First-principles data

| compound | space group | system | theory | result | lab value |
|---|---|---|---|---|---|
| FeI2 | P-3m1 | +1% uniaxial strain along [11-20] | LDA | density of states within about 0.4 eV of the Fermi energy 1.296 states/eV per atom; maximum site-projected spin moment 3.248 μB | unstrained FeI2 (P-3m1): ordered moment 3.7 μB (for Fe) |
| Cs$_3$Tl$_2$Cl$_5$ | No. 123 | - | PBE | m$_e$* 0.48 m₀ | - |